1. rock-salt SnTe [Fm-3m]: PBE Voigt–Reuss–Hill shear modulus 26.65 GPa, isotropic Young's modulus in the Voigt–Reuss–Hill (VRH) scheme 66.94 GPa, elastic constant C11 121.2 GPa, elastic constant C12 7.98 GPa, elastic constant C44 15.22 GPa, VRH Poisson's ratio 0.256; vs expt.: shear modulus 20.8 GPa (isotropic average of measured elastic constants), Young's modulus 51.2 GPa (ultrasonic pulse echo), C11 109.3 GPa (cubic, 293 K), C12 7.5 GPa (298 K), C44 9.69 GPa (298 K), Poisson's ratio 0.267 (isotropic average of measured elastic constants)
2. Co2Pt2GeSi3 [Pm]: SevenNet-l3i5 (machine-learned potential) Voigt–Reuss–Hill shear modulus 46.71 GPa, isotropic Young's modulus in the Voigt–Reuss–Hill (VRH) scheme 128.0 GPa
3. ordered Cd0.5Zn0.5Ga2O4 [F-43m, no. 216]: PBEsol Voigt–Reuss–Hill shear modulus 64.46 GPa, isotropic Young's modulus in the Voigt–Reuss–Hill (VRH) scheme 172.6 GPa, elastic constant C11 229.7 GPa, elastic constant C12 152.2 GPa, elastic constant C44 90.60 GPa
4. In3GaTe4 [Pm]: PET-MAD-S 1.6+D3(BJ) (machine-learned potential) Voigt–Reuss–Hill shear modulus 14.53 GPa, isotropic Young's modulus in the Voigt–Reuss–Hill (VRH) scheme 36.67 GPa, VRH Poisson's ratio 0.262
5. ordered Hf0.5Zr0.5GeS4 [P422, no. 89]: PET-MAD-S 1.6 (machine-learned potential) Voigt–Reuss–Hill shear modulus 44.34 GPa, isotropic Young's modulus in the Voigt–Reuss–Hill (VRH) scheme 116.3 GPa, elastic constant C11 161.8 GPa, elastic constant C12 88.44 GPa, elastic constant C13 61.36 GPa, elastic constant C33 180.7 GPa
6. tetragonal LaOF [P4/nmm]: PET-OMAD-S+D3(BJ) (machine-learned potential) Voigt–Reuss–Hill shear modulus 68.44 GPa, isotropic Young's modulus in the Voigt–Reuss–Hill (VRH) scheme 170.8 GPa, ΔE (vs. R-3m phase) 30.64 meV per atom, VRH Poisson's ratio 0.248, longitudinal sound speed in the polycrystalline material 5.891 km s⁻¹, transverse sound velocity vt of the polycrystalline aggregate 3.410 km s⁻¹
7. ordered In0.25Ga0.75S [P3m1, no. 156]: PBE+D3(BJ) Voigt–Reuss–Hill shear modulus 19.85 GPa, isotropic Young's modulus in the Voigt–Reuss–Hill (VRH) scheme 49.77 GPa, elastic constant C11 98.81 GPa, elastic constant C12 28.33 GPa, elastic constant C13 11.19 GPa
8. ScNi3 [Pm-3m, no. 221], with the lattice vectors of ScPt3: PET-OMat-S (machine-learned potential) Voigt–Reuss–Hill shear modulus 33.33 GPa, isotropic Young's modulus in the Voigt–Reuss–Hill (VRH) scheme 75.63 GPa, elastic constant C11 68.11 GPa, elastic constant C12 17.69 GPa, elastic constant C44 40.18 GPa, VRH Poisson's ratio 0.135